crystal  symmetry  case  theory  remark  result  expt.
Ga4TeSe2S  P3m1  P3m1 order with 25% unlike pairs  PBE+D3(BJ)  -  volume 25.2 Å³/atom  -
Al5NP3As  Cm  -  PET-OMat-S (machine-learned potential)  -  lowest optical phonon at the zone centre (negative if imaginary) 84.84 cm⁻¹  -
TiY2Ge2  P4/mbm  -  PET-OMat-S (machine-learned potential)  -  lowest optical phonon at the zone centre (negative if imaginary) 76.33 cm⁻¹  -
Mg3SnO  Pm-3m  -  PBEsol  -  formation energy -1.12 eV/atom  -
HfPtSi  Pnma  +1.5% biaxial strain in the (001) plane  PBEsol  without LO-TO splitting  highest zone-center phonon 388 cm-1  -
AgCd2AlS4  Pmn21  -  PBE+D3  -  calculated band gap 1.52 eV  -
Ni  Fm-3m  -  PET-OMat-S (machine-learned potential)  -  bulk modulus 207 GPa  bulk modulus = 186 GPa (300 K)
ZrGeO4  Cmmm  -  PBEsol  without LO-TO splitting  highest zone-center phonon 781 cm-1  ZrGeO4 (I41/a): highest zone-centre phonon = 802 cm⁻¹ (powder, Raman spectroscopy)
Ti2N2IBr  Pmm2  -  LDA  without LO-TO splitting  highest zone-center phonon 659 cm-1  -
cubic spinel CuRh2O4  -  -0.5% biaxial strain in the (001) plane  PBEsol  -  largest spin moment on one atom 0.207 μB; energy relative to the unstrained cell 0.168 meV/atom; mean in-plane stress, positive in tension -0.305 GPa  CuRh2O4 (I41/amd): ordered moment = 0.56 μB (for Cu, reduced by quantum fluctuations, at 4 K, by neutron diffraction, on a powder)
RbAsF6  R-3  -0.8% uniaxial strain along [0001]  PBE+D3  doubtful: this method may have relaxed the cell to another structure than the given one  hole mass (harmonic mean over directions) 4.149 m_e; energy relative to the unstrained cell 0.109 meV/atom; uniaxial stress, positive in tension -0.285 GPa  -
Sn5C4Ge  R3m  -  rev-vdW-DF2  -  formation energy 0.76 eV/atom  -
fcc Ru  -  -  LDA  -  elastic constant C44 284.5 GPa; Poisson's ratio (Hill average) 0.248; longitudinal speed of sound in a polycrystal 7.102 km/s; transverse speed of sound in a polycrystal 4.110 km/s; elastic Debye temperature 576.5 K  Ru (P63/mmc): longitudinal speed of sound = 6530 m/s, or 6.53 km/s; Ru (hcp, P63/mmc): Poisson's ratio = 0.25 (298 K, annealed), transverse speed of sound = 3740 m/s; Ru (hexagonal, P63/mmc): Debye temperature = 600 K (approximate)
MoO3  -  two-dimensional (2D) nanosheet  PBE  -  lattice constant a 3.679 Å; lattice constant b 3.930 Å; mean distance to the nearest neighbour 1.766 Å; height between the outermost atoms 6.383 Å  -
Hg2AsI  R3m  -  r²SCAN+D3(BJ)  -  density of states within about 0.2 eV of the Fermi level 0.061 states/eV per atom  -
Cu2AuAl  Fm-3m  -  PBEsol  -  density 10.66 g/cm³; mean distance to the nearest neighbour 2.609 Å; lattice constant a 6.025 Å; mean distance from the Au site to its 8 nearest neighbours 2.609 Å  -
anti-NiAs-type NbN  -  -  SCAN  -  density of states within about 0.2 eV of the Fermi level 0.184 states/eV per atom  -
Al3P2As  Pmm2  -  PET-MAD-S 1.6 (machine-learned potential)  without LO-TO splitting  highest zone-center phonon 460 cm-1  -
Sr2SbNbO6  P4/mmm  -  PBE  -  formation energy -2.33 eV/atom  -
Ga3Al2InSb6  Cm  -1.6% uniaxial strain along [100]  PBEsol  -  volume 23.3 Å³/atom  -
VHf2TaO8  P2/m  -  LDA  -  magnetic moment 0.16 μB/atom  -
MgZn3O4  Pmm2  +1.5% biaxial strain in the (001) plane, other dimensions held  PBE  -  lowest optical phonon at the zone centre (negative if imaginary) 102.9 cm⁻¹  -
chalcopyrite AgInSe2  I-42d  -  LDA  -  volume 27.0 Å³/atom  volume = 27.27 Å³/atom (diffraction)
Sn  Ia-3  -  PBE  -  density of states within about 0.2 eV of the Fermi level 0.253 states/eV per atom  -